Calculated properties

Pt2Si (P-62m) was studied in r2SCAN, where its ΔE_f equals -0.64 eV per atom. Experiment gives Pt2Si (I4/mmm) a formation enthalpy of -190 kJ/mol (298.15 K, calorimetry).

Within PBEsol, a 2D sheet of HfSSe (R3m) (1-layer) (remark: doubtful: it includes the strain energy of another functional's geometry) is found to have a ΔE_f of -1.30 eV per atom.